At the DFT (PBE) level, LuFe$_{3}$B$_{2}$ in #191 shows a largest atomic moment of 1.27 μB, a magnetisation of 0.62 T, a size of the spin polarisation at Fermi level of 55 % and a lead of parallel spins over the best other order of 21 meV per magnetic atom.
According to r²SCANh, rock-salt manganese monoxide in #225 has a band gap by r2SCANh of 2.67 eV and an excess of the least direct gap over the band gap by r2SCANh of 0.62 eV. When it is measured, the band gap is 3.6 eV.
At the DFT (r2SCAN) level, YRhSn in #62 shows a formation energy of -0.95 eV/atom.
According to DFT (r2SCAN), LiBe6 in P-6m2 has a magnetic moment of 0.00 μB/atom.